How well do first-principles methods describe K2CuF4 (Cmce)?

Volume
- experiment: 15.85 Å³/atom (diffraction)
- calculated, PBE: 16.49 Å³/atom
- calculated, r2SCAN+U+rVV10: 15.14 Å³/atom
- calculated, r2SCAN: 15.44 Å³/atom
- calculated, r2SCAN+U: 15.47 Å³/atom
- calculated, r2SCAN+rVV10: 15.1 Å³/atom